AgCLiO3 [P1], P1 order with 50% unlike pairs
functional: PBEsol
energy relative to the P21 order with 67% unlike pairs: 11.74 meV/atom

CuLuSn [P63mc]
functional: PBEsol
lattice constant a: 4.428 Å
lattice constant c: 7.013 Å
density: 9.965 g/cm³
mean distance to the nearest neighbour: 2.706 Å
experiment: a = 4.464, c = 7.09 Å (powder and single-crystal XRD)

AlBN2 [P-4m2]
functional: LDA
volume: 8 Å³ per atom

AsBeLi [P4/nmm]
functional: SevenNet-0 (machine-learned potential)
lowest optical phonon at the zone centre (negative if imaginary): 76.80 cm⁻¹

natrite (disodium carbonate), -0.75% biaxial strain in the (001) plane
functional: r²SCAN
lowest optical phonon at the zone centre (negative if imaginary): -58.33 cm⁻¹
mean electronic relative permittivity: 2.277
long-wavelength refractive index (mean over directions): 1.509
experiment: unstrained Na2CO3 (C2/m): refractive index = 1.53

HfO5W [Pm], +1.5% biaxial strain in the (100) plane, other dimensions held
functional: PBEsol
calculated smallest direct gap: 0.526 eV

TaNb2N3 [C2/m], at 5 GPa
functional: PBE
volume: 11 Å³ per atom

zirconium(IV) silicate [I41/amd], +3% biaxial strain in the (100) plane
functional: HSE06@PBE
calculated smallest direct gap: 6.792 eV

CoMn3Ni4 [Cmmm], +0.8% biaxial strain in the (001) plane
functional: PBE
remark: doubtful
density of states within about 0.2 eV of the Fermi level: 0.860 states/eV per atom
spin polarisation near the Fermi level: -35.63 %
energy relative to the unstrained cell: 1.285 meV/atom

PbGeTi2O6 [I4mm]
functional: PBE
volume: 14 Å³ per atom

GeSi5 [I-4m2]
functional: Tersoff (force field)
volume: 20 Å³ per atom

Al5Cu4Rh3 [Cmm2]
functional: PET-OMat-S (machine-learned potential)
remark: without LO-TO splitting
highest zone-center phonon: 378 cm⁻¹